| Formula | Symmetry | System | Functional | Remark | Result | experiment |
|---|---|---|---|---|---|---|
| tetragonal TiNbBa₂O₆ | P4/mmm | +1% isotropic strain within the (110) plane | LDA | - | theoretical band gap 0.00 eV | - |
| HfSTe | - | freestanding sheet, biaxial in-plane strain ε = +1.2% | PBE | without LO-TO splitting | highest zone-center phonon frequency 276 cm-1 | - |
| SnGeSb4Te8 | Cm | -0.5% biaxial strain in the (100) plane | PET-OMAD-S+D3(BJ) (machine-learned potential) | - | energy relative to the unstrained cell 0.205 meV/atom; mean in-plane stress, positive in tension -0.235 GPa | - |
| rhombohedral Sn₂NiPtTi₂ | R3m | - | PBE | doubtful: it includes the strain energy of another functional's geometry | formation energy -0.59 eV/atom | - |
| trigonal Ca₂BaAs₂ | P3̄m1 | - | LDA | - | shear modulus (Hill average) 22.74 GPa; Young's modulus (Hill average) 57.81 GPa; elastic constant C11 72.01 GPa; elastic constant C12 33.70 GPa; elastic constant C13 29.57 GPa | - |
| orthorhombic Zn₂MgTe₃ | Imm2 | +1% isotropic strain within the (001) plane | r²SCAN | - | theoretical band gap 2.04 eV | - |
| Mn2VSbSe5 | - | sheet | HSE06 | - | largest spin moment on one atom 4.487 μB | - |
| tetragonal CrSO₆ | P4mm | - | r2SCAN+rVV10 | - | density of states within about 0.2 eV of the Fermi level 0.147 states/eV per atom | - |
| triclinic TiGeSi₂N₄O₂ | P1 | - | PBEsol | - | theoretical band gap 2.62 eV | - |
| trigonal Al₃ScO₆ | P3̄m1 | pressure: 12 GPa | PBE | - | volume 9.5 Å³/atom | - |
| ST12 C | - | - | Tersoff (force field) | - | volume 5.7 Å³/atom | C (Fd-3m): volume 5.67 Å³/atom (293 K, diffraction) |
| cubic Mg₃CTe | Pm3̄m | +2.4% isotropic strain within the (001) plane | PBEsol | - | density 3.848 g/cm³; mean distance to the nearest neighbour 2.427 Å; shortest distance from Mg to its first shell of neighbours 2.199 Å; longest distance from Mg to its first shell of neighbours 2.283 Å; strain normal to the (001) plane -1.398 % | - |
| orthorhombic WHfO₅ | Pmma | pressure: 5 GPa | WC | - | volume 12.2 Å³/atom | - |
| orthorhombic AlMnCsF₆ | Imma | - | PBE+U | - | net magnetic moment 0.00 μB/atom | - |
| ScCu2AlO4 | P-3m1 | on the lattice of ScCu2GaO4 | LDA+U | - | theoretical band gap 2.12 eV | - |
| GaTe | - | freestanding sheet | PBEsol | - | formation energy -0.30 eV/atom | - |
| wurtzite GaP | - | +1.5% isotropic strain within the (0001) plane | PBEsol | doubtful | static dielectric constant 12.6 | unstrained GaP (F-43m): static permittivity 10.75 (low temperature) |
| tetragonal Al₂LuLaO₆ | P4/mmm | - | PBE0@PBE | - | theoretical band gap 5.64 eV | - |
| trigonal SnCdCu₂O₄ | P3̄m1 | -0.8% isotropic strain within the (112̄0) plane | r²SCAN | doubtful: the average over energy may be far from the value at the Fermi level itself, and can even change the other way | density of states within about 0.2 eV of the Fermi level 0.541 states/eV per atom | - |
| MoWB8 | C2/m | +1.2% uniaxial strain along [001] | PBEsol | - | longest distance from B to its first shell of neighbours 1.943 Å; mean transverse strain -0.220 % | - |
| trigonal Nb₃TaN₄ | P3m1 | - | PW91 | - | theoretical band gap 0.00 eV | - |
| rock-salt InAs | Fm3̄m | - | revPBE | - | theoretical band gap 0.00 eV | InAs (phase not stated): band gap 0.36 eV (direct, approximate value) |
| orthorhombic GaInNAs | Pmm2 | -3% isotropic strain within the (100) plane | PBEsol | - | lattice constant a 3.673 Å; lattice constant b 3.738 Å; lattice constant c 5.290 Å; density 6.253 g/cm³; mean distance to the nearest neighbour 2.169 Å; shortest distance from N to its first shell of neighbours 2.063 Å | - |
| K4BePAs | R3m | - | PBE | doubtful | hole mass (harmonic mean over directions) 2.631 m_e | - |
| monoclinic PbIn₂HgMg₂ | Pm | -1% isotropic strain within the (010) plane | MACE-MPA-0 (machine-learned potential) | - | volume 25.3 Å³/atom | - |
| orthorhombic MoW₃O₁₂ | Pmmm | uniaxially strained by +1% along [100] | PBE | - | lattice constant a 3.862 Å; lattice constant b 5.404 Å; lattice constant c 10.81 Å; density 6.179 g/cm³; mean distance to the nearest neighbour 1.915 Å; shortest distance from O to its first shell of neighbours 1.905 Å | - |
| NbSeI₂ | - | freestanding sheet, biaxial in-plane strain ε = -2.4% | PBE | - | electron affinity 4.72 eV | - |
| monoclinic Hf₃Si₃As₈ | C2 | - | r²SCAN | - | theoretical band gap 0.00 eV | - |
| orthorhombic TiW₂ZrSi₄ | Pmm2 | pressure: 8 GPa | r²SCAN | - | longest distance from Si to its first shell of neighbours 3.147 Å; change in volume -4.490 % | - |
| hexagonal CdHgTe₂ | P6₃mc | using the HgZnTe₂ cell parameters | MACE-MPA-0 (machine-learned potential) | - | lowest optical phonon at the zone centre (negative if imaginary) 14.32 cm⁻¹ | - |
| HfPtSn | F-43m | - | GW (G0W0@PBE) | - | theoretical smallest direct gap 2.417 eV | - |
| Pt2AuAg | P2/m | +5.4% shear strain between [010] and [001] | LDA | - | density of states within about 0.2 eV of the Fermi level 0.480 states/eV per atom; energy relative to the unstrained cell 7.461 meV/atom; shear stress 2.870 GPa | - |